First-principles data

compound & symmetry & case & experimental value & method & remark & result \\
\hline
Ca$_{2}$Pd$_{2}$Bi (100) & P4/mbm, No. 127 & 7.8 Å film & - & r2SCAN meta-GGA & - & surface formation energy 0.82 J/m2 \\
RbC3O3 & C2/m & neutral Rb vacancy, 28-atom cell & - & PBEsol+D3 & - & total magnetization of the cell 0.973 μ_B; maximum spin magnetic moment on a single atom 0.059 μ_B \\
ZnAs2 & P21/c & Tl substituting for Zn (site 2 of 2), 6.25% Tl & undoped ZnAs2 (monoclinic, P21/c): band gap 1.05 eV (exciton optical spectroscopy) & DFT (PBEsol) & - & computed width of the largest electronic gap close to E$_{F}$ 0.202 eV; computed occupied-unoccupied gap 0.000 eV \\
TaCoAl5 & P4/mmm & Ru substituting for Co, 1 in 4 & - & DFT (PBEsol) & - & substitution energy E$_{sub}$ -0.14 eV \\
MoIr$_{3}$Al$_{2}$ & P4/mmm, No. 123 & - & - & r2SCAN meta-GGA & - & average volume per atom 13.8 Å^3/atom \\
Mg$_{7}$YZn$_{5}$ & C2, No. 5 & Cd substitutional on Zn (12-fold site), 1 in 10 & - & DFT (PBEsol) & - & substitution energy E$_{sub}$ -0.02 eV \\
Li2CaGe & Fm-3m & (110) surface, 11.6 Å film & - & r2SCAN meta-GGA & - & average nearest-neighbor distance 2.716 angstrom; slab thickness between the outermost nuclei 10.87 angstrom; separation of the closest pair of atoms 2.493 angstrom \\
Ti$_{2}$CuSn & P4/mmm, No. 123 & Pt substitutional on Cu, 1 in 8 & - & DFT (PBEsol) & - & substitution energy E$_{sub}$ -1.44 eV \\
SiP2 & - & S substituting for P (site 2 of 4) in a sheet, 1 in 32 & - & DFT (PBEsol) & doubtful & work function Φ 4.28 eV \\
Ca$_{2}$NbNi$_{3}$As$_{4}$ & C222, No. 21 & La substitutional on Ca, 1 in 6 & - & WC & - & DOS near E$_{F}$ (about ±0.4 eV) 0.514 states/eV per atom \\
Cr$_{2}$ZrS$_{4}$ (001) & C2/m, No. 12 & 16.2 Å film & - & BEEF-vdW & - & work function Φ 4.68 eV \\
CoNiCu$_{3}$Al$_{5}$ & P4mm, No. 99 & - & - & DFT (PBEsol) & - & DOS near E$_{F}$ (about ±0.4 eV) 0.277 states/eV per atom; DOS spin polarization near E$_{F}$ -5.59 %; maximum spin magnetic moment on a single atom 0.502 μ_B \\
Cs$_{2}$RbI$_{3}$ (100) & Immm, No. 71 & 8.0 Å film & - & HSE12s & - & computed lowest direct bandgap 4.072 eV \\
SnSi$_{7}$Ge$_{8}$ & P3m1, No. 156 & neutral Sn-on-Si antisite defect (site 1 of 3), 32-atom cell & - & r2SCAN meta-GGA & - & computed width of the largest electronic gap close to E$_{F}$ 0.281 eV; computed occupied-unoccupied gap 0.281 eV \\
MoRu2Ni & - & (100) film, about 8 Å thick ({11-20} on the underlying hexagonal axes), with Pt for the outermost Ni & - & HSEsol & - & DOS near E$_{F}$ (about ±0.2 eV) 0.630 states/eV per atom \\
Cd$_{2}$Zn$_{3}$STe$_{4}$ (11-20) & R3m, No. 160 & 8.6 Å film & - & HISS & - & E$_{vac}$ − E$_{VBM}$ 6.16 eV \\
Cd$_{4}$HgS$_{3}$Te$_{2}$ & Cm, No. 8 & neutral S monovacancy (site 1 of 3), 30-atom cell & - & HSE06 hybrid DFT & - & computed width of the largest electronic gap close to E$_{F}$ 1.543 eV; computed occupied-unoccupied gap 1.543 eV \\
Rh2Cu2Zn3 & R-3m & - & - & r2SCAN meta-GGA & - & lattice constant a 4.149 angstrom; cell length c 18.15 angstrom; mass density 9.737 g/cm^3; average nearest-neighbor distance 2.533 angstrom; separation of the closest pair of atoms 2.525 angstrom \\
WSi$_{2}$C$_{3}$ (100) & Imm2, No. 44 & 9.1 Å film & - & DFT (PBEsol) & - & work function Φ 4.82 eV \\
Cs$_{2}$NiBr$_{5}$ (100) & I4mm, No. 107 & 15.0 Å film & - & PET-OMat-S (machine-learned potential) & - & surface formation energy 0.08 J/m2 \\
Al$_{5}$S$_{8}$ (001) & F-43m, No. 216 & 9.8 Å film & - & r2SCAN meta-GGA & - & work function Φ 6.25 eV \\
Sc$_{4}$O & C2/c, No. 15 & Lu substitutional on Sc (14-fold site), 1 in 24 & - & BEEF-vdW & - & DOS near E$_{F}$ (about ±0.4 eV) 1.409 states/eV per atom \\
zinc monoxide & P3m1, No. 156 & Cu substitutional on Zn, 1 in 18 & - & r2SCAN meta-GGA & - & lattice constant a 3.236 angstrom; cell length c 5.237 angstrom; ⟨d⟩ from the doped site to its 4 NNs 1.985 angstrom; relative variation of the volume per atom -0.103 % \\
K$_{2}$CdAsH & P2$_{1}$/m, No. 11 & neutral H monovacancy, 30-atom cell, from the pure elements & - & MACE-MPA-0 (machine-learned potential) & - & defect formation enthalpy ΔH$_{f}$ 0.62 eV \\